DFT results

When Ir<sub>2</sub>TaZrCa (I-4m2, #119) is calculated with r2SCAN, the mean net atomic charge of Ca from Bader analysis is 1.41 e, the mean net atomic charge of Zr from Bader analysis is 1.55 e, the mean net atomic charge of Ta from Bader analysis is 1.12 e and the mean net atomic charge of Ir from Bader analysis is -2.04 e.
When YB4 (P4/mbm) is calculated with r2SCAN, the incompressibility is 183 GPa. When it is measured, the bulk modulus is 185 GPa (powder, high-pressure X-ray diffraction).
We ran r2SCAN on GaZn<sub>3</sub>Sr (I4mm, #107) and found that its incompressibility is 58 GPa.
When Cu4AlSi (Cmcm) is calculated with r2SCAN, the formation energy is -0.1 eV atom⁻¹.
When Mn<sub>3</sub>OF<sub>5</sub> (P1, #1) is calculated with r²SCAN+U, the density of electronic states at ε<sub>F</sub> is 0.19 per eV per atom.
We ran r²SCAN+rVV10 on Sr(SH)<sub>2</sub>·2H<sub>2</sub>O (C2/m, #12) and found that its n-type DOS effective mass is 0.41 mₑ, its effective density of states at the conduction band edge at 300 K is 6.7e+18 cm⁻³, its energy offset of the second conduction band from the first is 1.00 eV, its effective mass (holes) is 2.7 mₑ, its m<sub>h</sub>* (DOS) is 4.6 mₑ and its 300 K effective density of valence-band states N<sub>V</sub> is 2.5e+20 cm⁻³.
We ran r2SCAN on CuLuS<sub>2</sub> (P3m1, #156) and found that its bulk-to-shear modulus ratio is 2.12, its compressional wave velocity is 4.60 km s⁻¹, its speed of sound (transverse waves) is 2.47 km s⁻¹, its Debye velocity is 2.76 km s⁻¹, its Debye characteristic temperature is 306 K and its theoretical minimum κ<sub>L</sub> is 0.74 W/m·K.
We ran r²SCAN+rVV10 on barium hexachloroplatinate (C2/c, #15) and found that its mean net atomic charge of Ba from Bader analysis is 1.63 e, its mean net atomic charge of Pt from Bader analysis is 1.06 e and its mean net atomic charge of Cl from Bader analysis is -0.45 e.
When Rb<sub>2</sub>PbO<sub>6</sub>H<sub>6</sub> (R-3, #148) is calculated with r2SCAN, the electric field gradient V<sub>zz</sub> at Rb is -2.41 ×10²¹ V/m², the (V<sub>xx</sub> − V<sub>yy</sub>)/V<sub>zz</sub> at the Rb site is 0.00, the Rb quadrupolar coupling constant C<sub>Q</sub> (absolute value) is 7.79 MHz, the frequency of the uppermost Rb NQR line is 3.89 MHz, the electric field gradient V<sub>zz</sub> at Pb is -5.77 ×10²¹ V/m² and the (V<sub>xx</sub> − V<sub>yy</sub>)/V<sub>zz</sub> at the Pb site is 0.00.
We ran r2SCAN on GaBaAsO (P6<sub>3</sub>mc, #186) and found that its mean net atomic charge of Ba from Bader analysis is 1.50 e, its mean net atomic charge of Ga from Bader analysis is 0.99 e, its mean net atomic charge of As from Bader analysis is -1.11 e and its mean net atomic charge of O from Bader analysis is -1.39 e.
When Rh<sub>3</sub>LaBP (Cmcm, #63) is calculated with r2SCAN, the bare intraband plasma frequency ħω_p is 2.25 eV, the minimum Drude plasma frequency over polarization directions is 2.05 eV, the lowest-energy plasmon is 14.59 eV, the α<sub>s</sub> (opaque sample) is 51 %, the fraction of daylight transmitted by a 10-nm-thick film is 26 % and the energy width ΔE of the hyperbolic window is 0.00 eV.
When ReCs<sub>2</sub>Br<sub>5</sub>F (I4mm, #107) is calculated with r²SCAN+rVV10, the mean local plus induced spin moment per Re atom is 3 μ_B.